DFT-PBEsol predicts that CsCl-type cesium auride in Pm-3m (remark: doubtful: it includes the strain energy of another functional's geometry) has a formation energy from the elements of -0.15 eV/atom.
DFT-PBEsol predicts that the point defect Va_O^{×} (site 2 of 2) in silica in Fddd (supercell size: 36 atoms) has an avg. 1NN radial relaxation around the defect (+ outward, − inward) of -0.280 angstrom and a maximum atomic displacement in the host lattice of 0.282 angstrom.
PW91 predicts that the Ni2CaAs2 (100) surface in I4/mmm (film thickness 8.2 Å) (remark: doubtful: it includes the strain energy of another functional's geometry) has a specific surface energy of 0.91 J/m².
PBE+rVV10L gives AuScGe in F-43m a calculated energy gap of 0.26 eV.
DFT-PBE predicts that the (001) surface of Ni3Ga2Sn2 in C2/m (14.7 Å film) has a specific surface energy of 0.81 J/m².
DFT-PBEsol gives the Zn2SSe (10-10) surface in P63mc (film thickness 16.8 Å) an ionization potential of 5.52 eV.
DFT-PBEsol gives the point defect In_Hg in HgCdSSe in R3m (1 in every 7, with -1.5% equibiaxial strain parallel to (0001) in the ordered crystal's frame) a lattice parameter along the a axis of 4.174 angstrom, a lattice constant c of 21.06 angstrom, a ⟨d_NN⟩ (dopant site, 4-fold coordination) of 2.528 angstrom and a relative change in volume per atom of 0.406 %.
MACE-MPA-0 (machine-learned potential) gives the point defect Va_Zr^{×} (next to 4 C and 2 N) in Zr2CN in P4/mmm (32-atom supercell, referenced to the pure elements) a formation energy of 6.24 eV.
PET-MAD-S 1.6 (machine-learned potential) gives the point defect Va_W^{×} (site 2 of 2) in MoW2TaSe8 in Pmm2 (24-atom supercell, referenced to the pure elements) (remark: doubtful: it includes the strain energy of another functional's geometry) a formation energy of 4.42 eV.
vdW-DF-cx gives a two-dimensional (2D) nanosheet of orthorhombic germanium monosulfide (2-layer-thick film) a calculated lowest direct bandgap of 1.413 eV. Experimentally, bulk GeS (Pnma) has a smallest direct gap of 1.7 eV (single crystal, 20 K, photoreflectance).
DFT-PBEsol predicts that the point defect Va_Co^{×} (site 4 of 4) in Co17Th2 in R-3m (supercell size: 38 atoms) has a DOS near E_F (about ±0.4 eV) of 1.250 states/eV per atom, an electron spin polarization in an energy window around E_F of -57.83 %, a net μ_spin per cell of 44.9 μ_B and a max. atomic spin moment m_s of 1.633 μ_B.
DFT-PBEsol gives Al2KRbF8 in Cmmm a formation energy from the elements of -3.34 eV/atom.
AM05 gives the point defect Mo_Mn in manganese aluminum boride MAB phase in Cmmm (10% Mo substitution) a DOS near E_F (about ±0.4 eV) of 0.650 states/eV per atom, an electron spin polarization in an energy window around E_F of 8.66 %, a net μ_spin per cell of 1.738 μ_B and a max. atomic spin moment m_s of 0.273 μ_B.
DFT-r2SCAN predicts that the point defect Li_Mg (site 2 of 2) in Cd3Mg2Te5 in Cm (sublattice concentration 1/6) has a lattice parameter along the a axis of 7.980 angstrom, a lattice parameter b of 4.611 angstrom, a lattice constant c of 18.91 angstrom, a ⟨d_NN⟩ (dopant site, 4-fold coordination) of 2.756 angstrom and a relative change in volume per atom of -0.789 %.
PBE+D3(BJ) predicts that Ta2Se4S in Cm has a formation energy from the elements of -0.64 eV/atom.
DFT-PBEsol gives CuInO2 in P3m1 an atomic volume of 13.6 Å3/atom. When CuInO2 (R-3m) is measured, the volume is 13.60 Å³/atom (diffraction).